{"compound": "tetragonal Al12Li", "space_group": "I4/mmm, tetragonal", "system": "(110) surface", "method": "DFT-r2SCAN", "work function [eV]": 3.93}
{"compound": "cubic AlCu4", "space_group": "P213, cubic", "system": "(201) surface", "method": "DFT-r2SCAN", "work function [eV]": 4.48}
{"compound": "rhombohedral TaSe", "space_group": "R-3m, rhombohedral", "system": "(0001) surface", "method": "r2SCAN+D4", "work function [eV]": 4.93}
{"compound": "orthorhombic InCu2Mg6", "space_group": "Immm, orthorhombic", "system": "(011) surface", "method": "DFT-r2SCAN", "work function [eV]": 4.00}
{"compound": "monoclinic Pr4Sb3Se", "space_group": "P2/c, monoclinic", "system": "(10-1) surface", "method": "DFT-r2SCAN", "work function [eV]": 3.44}
{"compound": "ThRu3B2", "space_group": "P6/mmm", "system": "(10-11) surface", "method": "DFT-r2SCAN", "work function [eV]": 3.81}
{"compound": "monoclinic Al14Ca13", "space_group": "C2/m, monoclinic", "system": "(111) surface", "method": "DFT-r2SCAN", "work function [eV]": 2.99}
{"compound": "tetragonal AuCuZr", "space_group": "I4mm, tetragonal", "system": "(110) surface", "method": "DFT-r2SCAN", "work function [eV]": 4.25}
{"compound": "Ta3Al", "space_group": "Cmcm", "system": "(221) surface", "method": "DFT-r2SCAN", "work function [eV]": 4.64}
{"compound": "tetragonal HgPr2Si2", "space_group": "P4/mbm, tetragonal", "system": "(210) surface", "method": "DFT-r2SCAN", "work function [eV]": 3.80}
{"compound": "cubic Ru2TaSc", "space_group": "Fm-3m, cubic", "system": "(221) surface", "method": "r2SCAN+rVV10", "work function [eV]": 3.88}
{"compound": "hexagonal Al9Ni2Rb", "space_group": "P6/mmm, hexagonal", "system": "(20-21) surface, spin polarization neglected", "method": "DFT-r2SCAN", "work function [eV]": 3.63}
{"compound": "tetragonal BiLu2O2", "space_group": "I4/mmm, tetragonal", "system": "(101) surface", "method": "DFT-r2SCAN", "work function [eV]": 4.08}
{"compound": "B33 NiZr", "space_group": "Cmcm, orthorhombic", "system": "(010) surface, spin polarization neglected", "method": "DFT-r2SCAN", "work function [eV]": 3.64}
{"compound": "tetragonal Ni2MgNd2", "space_group": "P4/mbm, tetragonal", "system": "(100) surface, spin polarization neglected", "method": "DFT-r2SCAN", "work function [eV]": 3.28}
{"compound": "hexagonal InSc2S", "space_group": "P63/mmc, hexagonal", "system": "(10-11) surface", "method": "r2SCAN+rVV10", "work function [eV]": 3.73}
{"compound": "rhombohedral AlZn", "space_group": "R-3m, rhombohedral", "system": "(10-11) surface", "method": "DFT-r2SCAN", "work function [eV]": 4.28}
{"compound": "cubic OsWV2", "space_group": "Fm-3m, cubic", "system": "(311) surface", "method": "DFT-r2SCAN", "work function [eV]": 4.07}
{"compound": "tetragonal Zn4Pt2Sr", "space_group": "P42/mnm, tetragonal", "system": "(111) surface", "method": "DFT-r2SCAN", "work function [eV]": 3.32}
{"compound": "tetragonal RuGaO4", "space_group": "I41md, tetragonal", "system": "(100) surface", "method": "DFT-r2SCAN", "work function [eV]": 6.76}
{"compound": "orthorhombic NbZrSb", "space_group": "Pnma, orthorhombic", "system": "(001) surface", "method": "DFT-r2SCAN", "work function [eV]": 4.03}
{"compound": "rhombohedral Y2C", "space_group": "R-3m, rhombohedral", "system": "(10-17) surface", "method": "DFT (LDA)", "work function [eV]": 2.99, "measured": "Y2C (R-3m): work function 2.9 eV (polycrystal, photoelectron spectroscopy)"}
{"compound": "orthorhombic Ru6Ta5Li", "space_group": "Immm, orthorhombic", "system": "(100) surface", "method": "DFT-r2SCAN", "work function [eV]": 4.63}
{"compound": "BiIn2Te3", "space_group": "Immm", "system": "(001) surface", "method": "DFT-r2SCAN", "work function [eV]": 4.48}